- Ge2 Hf1 O6 Zr1 (space group Pmm2, No. 25): MACE-MPA-0 (machine-learned potential) (remark: without LO-TO splitting) highest-frequency Γ mode without LO–TO splitting 699 cm^-1
- Ge1 S2, 2D form, ε_biax = -0.8% in plane: DFT (PBE) (remark: without LO-TO splitting) highest-frequency Γ mode without LO–TO splitting 460 cm^-1
- cubic ScN, +1.12% shear deformation between [110] and [001]: PET-OMat-S (machine-learned potential) (remark: without LO-TO splitting) highest-frequency Γ mode without LO–TO splitting 280 cm^-1; vs measured: ScN (Fm-3m): highest zone-centre phonon 340.7 cm⁻¹ (film, spectroscopic ellipsometry)
- InAlN2 (space group P3m1), -0.5% biaxial strain in the (0001) plane: DFT (PBEsol) (remark: without LO-TO splitting) highest-frequency Γ mode without LO–TO splitting 712 cm^-1